Sc5In7Sn8 (P4/m) by r²SCAN → incompressibility 65 GPa
intermetallic CaPd5Zn2 (I4/mmm, tetragonal) by r²SCAN → incompressibility 125 GPa
K2La(NO3)5·2H2O (011) surface (Fdd2, orthorhombic) by r²SCAN → surface energy γ 0.24 J/m^2
cesium rhodium oxide (CsRh3O6) (Cm, monoclinic), (001) facet by r²SCAN → surface energy γ 0.31 J/m^2
lutetium rhodium oxide (LuRhO3) (Pnma, orthorhombic), (021) facet by r²SCAN → surface energy γ 1.97 J/m^2
protactinium aluminum carbide (PaAlC2) (P3m1, trigonal), (11-20) facet by r²SCAN → surface energy γ 1.53 J/m^2
scandium hafnium nitride (Sc3Hf2N) (R-3m, rhombohedral) by r²SCAN (remark: the magnetic order is undecided) → magnetic moment per atom 0.15 μB/atom
lutetium cobalt carbide (LuCoC2) (Amm2, orthorhombic), (100) facet, ISPIN = 1 by r²SCAN → work function Φ 2.28 eV
Cd2Ca6As2S5 (100) surface (Cmmm, orthorhombic) by r²SCAN → surface energy γ 0.50 J/m^2
Tl4SeCl2 (I-42d, tetragonal) by r2SCAN+rVV10 → theoretical direct gap E_g^dir 1.53 eV
Nb3Mg2Tb2NaB12 (P-6m2, hexagonal) by r2SCAN+rVV10 → volume 11.5 Å^3/atom
La7YGa8O24 (Pm), (110) surface by r²SCAN → surface energy γ 1.26 J/m^2
intermetallic V3Pd22In7 (Fmmm, orthorhombic) by r²SCAN → magnetic moment per atom 0.01 μB/atom
NiCo2Nb2TiSi3 (201) surface (P21/c, monoclinic), ISPIN = 1 by r²SCAN → work function Φ 4.41 eV
lithium zinc gallium arsenide (LiZnGa3As4) (P-43m, cubic) by r2SCAN+rVV10 → volume 20.7 Å^3/atom
HfB2O5 (P21/c), interstitial Cu by the study of a defect (r2SCAN, against HSE06's band edges) → defect formation energy E_f (E_F at midgap, most favorable chemical potentials) 1.99 eV, Cu_i formation energy (E_F at midgap, elemental Cu reference) 1.99 eV
Gd(C2H3O2)2(HCO2)·2H2O (P21/m, monoclinic) by r2SCAN+rVV10 → formation energy from the elements -1.13 eV atom⁻¹
tantalum iron cobalt boride (Ta2FeCo5B2) (P4/mbm, tetragonal) by r²SCAN → incompressibility 251 GPa
barium magnesium hydride (Ba2MgH6) (P63mc, hexagonal) by r2SCAN+rVV10 → incompressibility 40 GPa
intermetallic Sc2CuAgSn2 (P-4m2, tetragonal) by r²SCAN → formation energy from the elements -0.53 eV atom⁻¹
Ba2O3 (P4/nmm, tetragonal) by HSE → theoretical bandgap 2.87 eV
RuAlSb (Cmce) by r2SCAN+rVV10 → magnetic moment per atom 0.00 μB/atom
nickel platinum oxide (Ni3PtO8) (P4332, cubic) by r2SCAN+U → formation energy from the elements -0.69 eV atom⁻¹
Ti9Ta11Sn2Ge6C16 (R-3m) by GGA-PBEsol → volume 12.7 Å^3/atom
Zn2GeSiP4 (I-4) by r²SCAN → formation energy from the elements -0.35 eV atom⁻¹
calcium gallate (100) surface (Fd-3m, cubic) by r²SCAN → surface energy γ 0.72 J/m^2
NbTi4C4N (I4/m, tetragonal) by r²SCAN → modulus of rigidity 209 GPa, E 501 GPa [measured: NbTi4C4N (alloy, Fm-3m): Young's modulus 470 GPa (sound velocity)]
Ga2Ti2O7 (P21/c) by HSE → formation energy from the elements -2.56 eV atom⁻¹
platinum gold antimonide (Pt3AuSb8) (R-3, rhombohedral) by r²SCAN → mass density 10.32 g/cm3, energy relative to competing phases 9 meV/atom, cohesive energy (E_coh) 3.81 eV atom⁻¹, electronic DOS g(E_F) 0.30 per eV per atom
sodium beryllium antimonide (NaBeSb) (P63/mmc, hexagonal) by r2SCAN+rVV10 → modulus of rigidity 28 GPa, E 68 GPa
HfV4O12 (R-3) by r²SCAN → mass density 3.46 g/cm3, energy relative to competing phases 27 meV/atom, cohesive energy (E_coh) 6.19 eV atom⁻¹
Ga2ZnBeAs2Te2 (P2, monoclinic) by r²SCAN → hydrogenic donor ionization energy E_D 13.0 meV, orbit radius of a donor electron in the hydrogenic model 46.9 Å, static dielectric constant for point-charge screening 11.8